According to PBE, cerussite (lead(II) carbonate) (lattice parameters set to CaCO3 values) has a mean distance to the nearest neighbour of 1.516 Å and a mean distance from the Pb site to its 6 nearest neighbours of 2.474 Å.
At the PBE0@PBE level, aluminum(III) oxide (Al2O3) (R3m, #160) ((0001) plane strained biaxially by -1%) shows a calculated band gap of 6.6 eV. When unstrained Al2O3 (phase not stated) is measured, the band gap is 9.2 eV.
According to PBE+D3(BJ), titanium molybdenum sulfide (TiMoS4) (P-6m2, #187) has an energy of formation of -1.1 eV/atom.
According to PBE, the Ti-Nb-Cu compound TiNbCu2 (Pmm2, #25) (pressurized to 4 GPa) has a longest distance from Nb to its first shell of neighbours of 2.800 Å and a change in volume of -2.848 %.
According to PBE, Ta3SbO10 (Amm2) has a density of 5.568 g/cm³, a mean distance to the nearest neighbour of 1.890 Å, a lattice constant a of 7.160 Å, a lattice constant b of 7.191 Å, a lattice constant c of 9.552 Å and a mean distance from the Sb site to its 5 nearest neighbours of 1.947 Å.
According to LDA, titanium niobium nitride (TiNbN2) (C2/m, #12) (+0.8% uniaxial strain parallel to [100]) has a longest distance from Ti to its first shell of neighbours of 2.142 Å and a mean transverse strain of -0.231 %.
According to PBEsol+U, cadmium manganese oxide (Cd2Mn3O8) (C2/m, #12) ((010) plane strained biaxially by -1.5%) has a net moment of 0.7 μB/atom.
According to PBE, hafnium niobium oxide (HfNb3O8) (Immm, #71) ((001) plane strained biaxially by -2.4%) has a density of states within about 0.4 eV of the Fermi level of 0.425 states/eV per atom.
According to vdW-DF-C09, indium trifluoride (InF3) (Pm-3m, #221) has a volume of 18 Å³/atom. Experimentally, InF3 (R-3c) has a volume of 15.19 Å³/atom (diffraction).
According to PBE+U, potassium cobalt indium fluoride (KCoInF6) (Imma, #74) has a largest spin moment on one atom of 2.800 μB.
At the PBE level, chalcopyrite CuAlS2 (I-42d) (+4.5% uniaxial strain along [100]) shows a lattice constant c of 10.39 Å, a density of 3.357 g/cm³, a mean distance to the nearest neighbour of 2.305 Å, a shortest distance from Al to its first shell of neighbours of 2.291 Å, a longest distance from Al to its first shell of neighbours of 2.292 Å and a mean transverse strain of -1.599 %. In experiments on unstrained CuAlS2 (chalcopyrite, I-42d), a = 5.323, c = 10.44 Å (298 K) and the density is 3.47 g/cm³.
At the GW (G0W0 from PBE) level, indium gallium oxide (InGaO3) (R32, #155) shows a calculated band gap of 2.6 eV. Measurements on InGaO3 (β-Ga2O3 type, C2/m) find a band gap of 3.3 eV (approximate).
At the MACE-MPA-0 (machine-learned potential) level, ordered YAl0.5Ga0.5O3 (R3, #146) (remark: without LO-TO splitting) shows a top optical phonon of 638 cm-1.
At the r2SCAN level, HgSbS2 (P3m1, #156) (lattice parameters set to HgSbSe2 values) (remark: doubtful) shows a density of states within about 0.2 eV of the Fermi level of 0.725 states/eV per atom and a mean Fermi velocity of 1.987 10⁵ m/s.
At the r2SCAN level, CaTaSbO6 (F-43m) shows a calculated smallest direct gap of 3.748 eV.
At the r2SCAN level, Ag2TaNbO6 (R3) (+2.4% biaxial strain in the (11-20) plane, other dimensions held) shows an energy relative to the unstrained cell of 14.14 meV/atom and a mean in-plane stress, positive in tension of 7.116 GPa.
According to HSE03, iron tribromide (FeBr3) (R-3, #148) ((0001) plane strained biaxially by -2.4%) has a net moment of 0.0 μB/atom.
At the PBE+D3(BJ) level, SnSeS (P1, #1) ((001) plane strained biaxially by +1%) shows a mean electron mass of 0.32 m_e.
According to PBEsol, palladium disulfide (PdS2) (Pa-3, #205) (lattice parameters set to PdSe2 values) has a lowest optical phonon at the zone centre (negative if imaginary) of 77.68 cm⁻¹.
At the SevenNet-l3i5 (machine-learned potential) level, barium tungsten antimonide (BaWSb2) (I4/mmm, #139) shows an energy of formation of -0.3 eV/atom.
According to MACE-MPA-0 (machine-learned potential), strontium ruthenium tin oxide (Sr2RuSnO6) (I4/m, #87) ((001) plane strained biaxially by -1.6%) has a volume of 13 Å³/atom.
At the PBEsol level, titanium manganese sulfide (TiMnS4) (P21/c, #14) shows a density of states within about 0.4 eV of the Fermi level of 0.729 states/eV per atom, a spin polarisation near the Fermi level of -17.51 % and a largest spin moment on one atom of 1.859 μB.
According to r2SCAN, WGeSi (C2/m, #12) ((010) plane strained biaxially by -1.2%) has a volume of 14 Å³/atom.
At the PBEsol level, zinc-blende indium monophosphide (remark: doubtful) shows a static permittivity of 15. When it is measured, the static permittivity is 12.4 (zincblende, 298 K).